Formula	Space group	Method	Result	measured
hcp Zn	P63/mmc	PET-OMAD-S (machine-learned potential)	stiffness matrix element C44 25.39 GPa; Voigt-Reuss-Hill Poisson ratio ν_VRH 0.415; longitudinal sound velocity vl (polycrystalline) 3.838 km/s; speed of sound (shear waves, polycrystal) 1.462 km/s; Debye temperature from elastic constants 204.8 K	C44 38.3 GPa (hcp), Poisson's ratio 0.249 (A3), longitudinal speed of sound 4210 m/s, or 4.21 km/s (rolled), transverse speed of sound 2.48 km/s, Debye temperature 327 K (compiled low-temperature limit)
SiMoN2	R-3m	PET-OMAD-S (machine-learned potential)	stiffness matrix element C44 213.4 GPa; Voigt-Reuss-Hill Poisson ratio ν_VRH 0.207; longitudinal sound velocity vl (polycrystalline) 9.265 km/s; speed of sound (shear waves, polycrystal) 5.631 km/s; Debye temperature from elastic constants 897.8 K	-
MoV4N5	R-3m	MACE-MPA-0 (machine-learned potential)	stiffness matrix element C44 101.9 GPa; Voigt-Reuss-Hill Poisson ratio ν_VRH 0.361	-
ScAlN2	P-4m2	PET-MAD-S 1.6 (machine-learned potential)	stiffness matrix element C44 87.29 GPa; Voigt-Reuss-Hill Poisson ratio ν_VRH 0.320; longitudinal sound velocity vl (polycrystalline) 8.771 km/s; speed of sound (shear waves, polycrystal) 4.514 km/s; Debye temperature from elastic constants 650.9 K	-